At the HSE06+D3(BJ) level, Sr2SnI6 [No. 166] shows a theoretical largest eigenvalue gap in the neighborhood of the Fermi level of 2.481 eV and a theoretical highest occupied to lowest unoccupied eigenvalue gap of 2.481 eV.
At the DFT-PBEsol level, Ga2Al3P5 [No. 160] shows a theoretical largest eigenvalue gap in the neighborhood of the Fermi level of 1.429 eV and a theoretical highest occupied to lowest unoccupied eigenvalue gap of 1.429 eV.
According to DFT (r2SCAN), orthorhombic CsMnO4 [Pnma] has a theoretical largest eigenvalue gap in the neighborhood of the Fermi level of 2.463 eV and a theoretical highest occupied to lowest unoccupied eigenvalue gap of 2.463 eV.
At the hybrid DFT (HSE06) level, a neutral Sn-on-Zn antisite (site 1 of 2) in SnZnO2 [Pm] (32-atom cell) shows a theoretical largest eigenvalue gap in the neighborhood of the Fermi level of 1.239 eV and a theoretical highest occupied to lowest unoccupied eigenvalue gap of 1.239 eV.
According to DFT-PBEsol, ZnInF5 [No. 15] has a theoretical largest eigenvalue gap in the neighborhood of the Fermi level of 3.013 eV and a theoretical highest occupied to lowest unoccupied eigenvalue gap of 3.013 eV.
At the hybrid DFT (HSE06) level, the neutral In_Sc defect (site 2 of 2) in Sc2InN3 [No. 15] (calculated in a cell of 36 atoms) shows a theoretical largest eigenvalue gap in the neighborhood of the Fermi level of 2.694 eV and a theoretical highest occupied to lowest unoccupied eigenvalue gap of 2.694 eV.
At the DFT (r2SCAN) level, P substituting for Se (6-fold site) in a sheet of Bi2Se2Te (1 in 14) (remark: doubtful: the moment doesn't fit the electron count, so bands are partly filled on this k-mesh) shows a theoretical largest eigenvalue gap in the neighborhood of the Fermi level of 1.088 eV and a theoretical highest occupied to lowest unoccupied eigenvalue gap of 0.000 eV.
At the hybrid DFT (HSE06) level, the Sb_Te defect in Cs2TeOF4 [No. 63] (1 out of 4) shows a theoretical largest eigenvalue gap in the neighborhood of the Fermi level of 3.052 eV, a theoretical highest occupied to lowest unoccupied eigenvalue gap of 2.142 eV, a net spin magnetization integrated over the cell of 1 Bohr magnetons and a maximum spin magnetic moment on a single atom of 0.129 Bohr magnetons.
At the HSE06+D3(BJ) level, SrBi2O4 [No. 12] shows a theoretical largest eigenvalue gap in the neighborhood of the Fermi level of 3.716 eV and a theoretical highest occupied to lowest unoccupied eigenvalue gap of 3.716 eV.
At the hybrid DFT (HSE06) level, P substituting for S (next to 2 Ac, 1 La and 3 Rb) in Rb2AcLaS4 [P2/m] (1 in 16) shows a theoretical largest eigenvalue gap in the neighborhood of the Fermi level of 1.577 eV, a theoretical highest occupied to lowest unoccupied eigenvalue gap of 1.232 eV, a net spin magnetization integrated over the cell of 1 Bohr magnetons and a maximum spin magnetic moment on a single atom of 0.642 Bohr magnetons.
At the hybrid DFT (HSE06) level, the Sb_Bi defect in trirutile-type MgBi2O6 (1 out of 8) shows a theoretical largest eigenvalue gap in the neighborhood of the Fermi level of 1.352 eV and a theoretical highest occupied to lowest unoccupied eigenvalue gap of 1.352 eV. Experiment gives undoped MgBi2O6 (trirutile, P42/mnm) a band gap of 1.66 eV (powder, UV-Vis diffuse reflectance).
At the PBE0 level, Ga2S2Te [No. 109] shows a theoretical largest eigenvalue gap in the neighborhood of the Fermi level of 3.785 eV and a theoretical highest occupied to lowest unoccupied eigenvalue gap of 3.785 eV.
At the HSE12 level, the neutral Vac_Ga defect (site 2 of 7) in Ga7P4As2Sb [No. 8] (calculated in a cell of 42 atoms) (remark: doubtful: the moment doesn't fit the electron count, so bands are partly filled on this k-mesh) shows a theoretical largest eigenvalue gap in the neighborhood of the Fermi level of 0.408 eV, a theoretical highest occupied to lowest unoccupied eigenvalue gap of 0.000 eV, a net spin magnetization integrated over the cell of 2 Bohr magnetons and a maximum spin magnetic moment on a single atom of 0.386 Bohr magnetons.
According to hybrid DFT (HSE06), the neutral As_Ga defect (site 4 of 4) in InGa4AsSb4 [No. 8] (calculated in a cell of 30 atoms) (remark: doubtful: the k-points may have missed a band edge, or a crossing of bands) has a theoretical largest eigenvalue gap in the neighborhood of the Fermi level of 0.749 eV and a theoretical highest occupied to lowest unoccupied eigenvalue gap of 0.749 eV.
According to RS-DDH, a neutral H vacancy in CsHSe [R3m] (36-atom cell) (remark: doubtful) has a theoretical largest eigenvalue gap in the neighborhood of the Fermi level of 3.040 eV.
According to PBE0-1/3, the Au_Cu defect (site 2 of 2) in kesterite-type Cu2ZnSnS4 (1 out of 8) (remark: doubtful) has a theoretical largest eigenvalue gap in the neighborhood of the Fermi level of 2.518 eV.
At the DD-r2SCANH level, Li2BaMnV2O8 [No. 147] shows a theoretical largest eigenvalue gap in the neighborhood of the Fermi level of 4.666 eV, a theoretical highest occupied to lowest unoccupied eigenvalue gap of 4.666 eV and a maximum spin magnetic moment on a single atom of 4.468 Bohr magnetons.
According to RS-DDH, Fr4AuBr3 [No. 65] has a theoretical largest eigenvalue gap in the neighborhood of the Fermi level of 4.874 eV and a theoretical highest occupied to lowest unoccupied eigenvalue gap of 4.874 eV.
At the r2SCAN+rVV10 level, the Ba_K defect in RbKZnGe [No. 38] (1 out of 8) shows a theoretical largest eigenvalue gap in the neighborhood of the Fermi level of 0.488 eV and a theoretical highest occupied to lowest unoccupied eigenvalue gap of 0.000 eV.
According to DD-r2SCANH, AsOF [No. 14] has a theoretical largest eigenvalue gap in the neighborhood of the Fermi level of 7.268 eV and a theoretical highest occupied to lowest unoccupied eigenvalue gap of 7.268 eV.
According to hybrid DFT (HSE06), GeFCl [No. 1] has a theoretical largest eigenvalue gap in the neighborhood of the Fermi level of 5.082 eV and a theoretical highest occupied to lowest unoccupied eigenvalue gap of 5.082 eV.
At the DD-RSH-CAM level, the Sb_P defect in CsRbCd2P2 [No. 164] (1 out of 8) shows a theoretical largest eigenvalue gap in the neighborhood of the Fermi level of 0.843 eV and a theoretical highest occupied to lowest unoccupied eigenvalue gap of 0.843 eV.
According to PBE0, the Hg_Zn defect in ZnBr2 [No. 122] (1 out of 10) has a theoretical largest eigenvalue gap in the neighborhood of the Fermi level of 4.643 eV and a theoretical highest occupied to lowest unoccupied eigenvalue gap of 4.643 eV.
According to sX-LDA, the neutral Vac_La defect in La2PdZnO6 [No. 148] (calculated in a cell of 30 atoms) has a theoretical largest eigenvalue gap in the neighborhood of the Fermi level of 2.202 eV, a theoretical highest occupied to lowest unoccupied eigenvalue gap of 2.202 eV, a net spin magnetization integrated over the cell of 3 Bohr magnetons and a maximum spin magnetic moment on a single atom of 0.910 Bohr magnetons.